First-principles data

Within DFT-PBEsol, a 2D sheet of BN is found to have an electron affinity of 1.26 eV. Within DFT-PBEsol, ZrTi3Si8 (Amm2) (+1.5% uniaxial strain along [100]) is found to have an E_strained − E_unstrained of 2.698 meV/atom and a uniaxial stress (tension positive) of 3.787 GPa. Measurements on Li2Ca (P63/mmc) find a formation enthalpy of -8.701 kJ/mol (solution calorimetry in liquid Sn). Li2Ca intermetallic (Fd-3m, #227) was studied in DFT (r2SCAN), where its heat of formation equals -0.02 eV/atom. In the lab, unstrained BaTiO3 (tetragonal, P4mm) shows a smallest direct gap of 3.05 eV (single crystal, 298 K, from k^2 extrapolation, optical absorption edge). Within GW (G0W0@PBE), tetragonal BaTiO3 (-3.6% equibiaxial strain in (001), other strain components zero) is found to have a calculated minimum vertical band gap of 4.169 eV. Within DFT-PBE, NiPd intermetallic (P-6m2, #187) is found to have a N(E) within ~0.2 eV of EF of 2.037 states/eV per atom, a spin polarization near the Fermi level of -83.85 % and a largest on-site spin moment of 0.880 μ_B. ZrSi5N8 (Pm, #6) was studied in SevenNet-l3i5 (machine-learned potential), where its lowest zone-centre optic mode frequency (negative when imaginary) equals 48.20 cm^-1. iridium platinum silicide (IrPtSi2) (Pmn21, #31) was studied in DFT-PBEsol (remark: doubtful: it includes the strain energy of another functional's geometry), where its heat of formation equals -0.78 eV/atom. In the lab, CdS (F-43m) shows a highest zone-centre phonon of 246 cm⁻¹ (film, 4.1 nm, 100 K, in situ resonant Raman). greenockite (CdS) (pressure: 3 GPa) was studied in DFT-PBEsol (remark: without LO-TO splitting), where its highest phonon wavenumber at q = 0 (without LO–TO splitting) equals 315 cm^-1. zincblende CdTe (uniaxially strained by +3.6% along [001], zero transverse strain) was studied in Stillinger-Weber (force field), where its lowest zone-centre optic mode frequency (negative when imaginary) equals 163.1 cm^-1. Ta4AsBr (P4mm, #99) was studied in MACE-MPA-0 (machine-learned potential) (remark: without LO-TO splitting), where its highest phonon wavenumber at q = 0 (without LO–TO splitting) equals 150 cm^-1. magnesium cadmium lead oxide (MgCdPb2O4) (P4mm, #99) (pressure: 4 GPa) was studied in rev-vdW-DF2, where its calculated minimum vertical band gap equals 1.303 eV. AgIn (P3m1) (+1.6% uniaxial strain along [0001]) was studied in PET-OMat-S (machine-learned potential), where its volume equals 22.0 Å^3/atom. spinel CoGa2O4 was studied in TASK (remark: doubtful: the result may have an error that comes from the set-up or the analysis), where its hole eff. mass (directional harmonic avg.) equals 3.565 m0. Within SevenNet-l3i5 (machine-learned potential), barium calcium zirconium oxide (BaCaZr2O6) (P4/mmm, #123) (lattice fixed to that of BaSrZr2O6) is found to have an arithmetic mean of the Voigt and Reuss shear moduli of 71.01 GPa, a Young's modulus (Voigt–Reuss–Hill average) of 183.1 GPa, an elastic modulus C11 of 288.7 GPa, an elastic modulus C12 of 76.81 GPa, an elastic modulus C13 of 70.88 GPa and an elastic modulus C33 of 290.9 GPa. Within DFT-PBEsol, Y2Ga3AlN6 (Cm) is found to have a hole eff. mass (directional harmonic avg.) of 1.302 m0. GaBNP (P3m1, #156) was studied in GW (G0W0@PBE), where its calculated minimum vertical band gap equals 1.334 eV.